First-principles data

zircon-type LuVO₄ (space group I4₁/amd), uniaxially strained by +1.5% along [001]; r²SCAN (remark: without LO-TO splitting); ω_max(Γ): 918 cm^-1; vs observed: unstrained LuVO4 (I41/amd): highest zone-centre phonon 901 cm⁻¹ (Raman)
zinc-blende GaN (space group F-43m); GW (G₀W₀@LDA); computed minimum direct band gap: 2.767 eV; vs observed: band gap 3.3 eV (cubic)
rhombohedral K1 Li1 Nb2 O6 (space group R32), 12 GPa; MS2; computed minimum direct band gap: 2.361 eV
BiGaSe2Te (space group R3m); PBE+D3(BJ); formation energy from the elements: -0.31 eV atom⁻¹
monoclinic Cl2 Mn1 (space group C2/m); PBE+D2 (remark: doubtful: it includes the strain energy of another functional's geometry); formation energy from the elements: -1.15 eV atom⁻¹; vs observed: Cl2 Mn1 (CdCl2 type, R-3m): formation enthalpy -115.2 kcal/mol (298 K)
tetragonal O4 Ta1 Y1 (space group I4̄m2); GGA-PBE; computed minimum direct band gap: 3.034 eV; vs observed: O4 Ta1 Y1 (C2/c): band gap 5.0 eV (transmittance)
tetragonal As2 Pd2 Sr1 (space group I4/mmm); SevenNet-l3i5 (machine-learned potential); average volume per atom: 20.5 Å^3/atom
hexagonal P4 Si3 (space group P6₃/m), 3 GPa; RPBE (remark: doubtful: so small a gap may close between the k-points); computed energy band gap: 0.04 eV
orthorhombic Mg1 O4 Sn1 Zn1 (space group Imma), (001) biaxial strain, ε = +2%; rigid-ion Morse (force field); E_strained − E_unstrained: 5.265 meV atom⁻¹; average of the two in-plane principal stresses (tension taken as positive): 3.611 GPa
AlB2-type YB₂; r²SCAN; average volume per atom: 12.1 Å^3/atom; vs observed: volume 11.98 Å³/atom (diffraction)
hexagonal Mn3 Sn1 (space group P6₃/mmc); GGA-PBE; lattice parameter a: 5.448 Å; lattice parameter c: 4.313 Å; crystal density: 8.494 g/cc; avg. NN distance rNN: 2.529 Å; vs observed: a = 5.665, c = 4.533 Å (Ni3Sn (D0_19) type, Mn-saturated at 490-640 C, X-ray diffraction)
orthorhombic Al3 As1 Ga3 P5 (space group Pmm2); PET-MAD-S 1.6 (machine-learned potential) (remark: without LO-TO splitting); ω_max(Γ): 452 cm^-1
orthorhombic Co1 Pd1 (space group Cmmm); GGA-PBEsol; lattice parameter a: 5.245 Å; cell length b: 10.51 Å; lattice parameter c: 3.673 Å; crystal density: 10.85 g/cc; avg. NN distance rNN: 2.521 Å; minimum first-shell distance around Co: 2.492 Å
hexagonal Ge1 Si1 (space group P6₃/mmc); PET-MAD-S 1.6 (machine-learned potential); formation energy from the elements: 0.49 eV atom⁻¹
tetragonal Bi1 K1 O6 Ta1 Y1 (space group P4mm); GGA-PBE; crystal density: 5.856 g/cc; avg. NN distance rNN: 2.166 Å; lattice parameter a: 4.018 Å; lattice parameter c: 10.78 Å; average of the 12 shortest interatomic distances from the Y site: 2.697 Å
rhombohedral F4 In1 Na1 (space group R3̄m); SCAN; formation energy from the elements: -2.87 eV atom⁻¹
tetragonal C2 Hf1 Nb1 (space group P4/mmm); r²SCAN; elastic stiffness c13: 114.7 GPa; elastic stiffness c33: 625.4 GPa; elastic stiffness c44: 193.6 GPa; ν (Hill average): 0.196; polycrystalline P-wave velocity: 7.355 km s⁻¹; shear sound speed (polycrystalline): 4.524 km s⁻¹
tetragonal O6 Pb2 Ti1 Zr1 (space group P4mm); MS2 (remark: doubtful: it includes the strain energy of another functional's geometry); formation energy from the elements: -2.56 eV atom⁻¹
Ga3PAs2 (space group I-4m2); DFT-LDA; shear sound speed (polycrystalline): 3.119 km s⁻¹; θD from the mean sound velocity: 371.2 K
ZrSiC2 (space group R3m); SevenNet-l3i5 (machine-learned potential) (remark: doubtful: the cell is unstable against strain in DFT); elastic stiffness c44: 27.18 GPa; ν (Hill average): 0.348; polycrystalline P-wave velocity: 7.149 km s⁻¹; shear sound speed (polycrystalline): 3.449 km s⁻¹; θD from the mean sound velocity: 479.9 K
trigonal Al3 O6 Sc1 (space group P3̄m1), (0001) biaxial strain, ε = -3%; GGA-PBE; mean electronic dielectric constant ε∞: 3.582; isotropically averaged refractive index n(λ → ∞): 1.893; birefringence (ne − no): -0.071
orthorhombic Al5 Co1 Ni3 Ru1 (space group Amm2), uniaxially strained by +1.5% along [010]; GGA-PBE; average volume per atom: 12.4 Å^3/atom
monoclinic As1 Ga6 P4 Sb1 (space group Pm); GGA-PBEsol; crystal density: 4.699 g/cc; avg. NN distance rNN: 2.380 Å; lattice parameter a: 6.838 Å; cell length b: 3.951 Å; lattice parameter c: 9.665 Å; ∠(a, c) of the conventional cell: 90.07 deg
Os2N3F3 (space group C2); rev-vdW-DF2; average volume per atom: 12.2 Å^3/atom
orthorhombic Si4 Ta1 V1 (space group C222); PET-OMat-S (machine-learned potential); B0: 178 GPa
tetragonal Ga1 Mo1 (space group P4/mmm), 3 GPa; GGA-PBE; average volume per atom: 15.1 Å^3/atom
tetragonal Hf2 Nb1 O8 V1 (space group I4̄); PET-OMat-S (machine-learned potential) (remark: without LO-TO splitting); ω_max(Γ): 761 cm^-1
MgCdSe2 (space group R3m); PET-OMAD-S (machine-learned potential); lowest zone-center optical phonon frequency (negative if imaginary): 37.98 cm^-1
trigonal Ag5 Au4 Sb3 (space group P3m1); GGA-PBEsol; formation energy from the elements: 0.05 eV atom⁻¹
hexagonal Ge3 N8 Si3 (space group P6̄), (0001) biaxial strain, ε = +3%; PET-MAD-S 1.6+D3(BJ) (machine-learned potential); average volume per atom: 11.8 Å^3/atom
InN (space group P-6m2); AM05; electronic density of states near the Fermi level (within about 0.2 eV): 0.200 states/eV per atom; Fermi-surface average of vF: 3.999 10⁵ m/s; energy relative to wurtzite: 543.5 meV atom⁻¹
rhombohedral C1 Fe4 Sn1 Ti2 (space group R3̄m); PET-OMat-S (machine-learned potential); formation energy from the elements: 0.15 eV atom⁻¹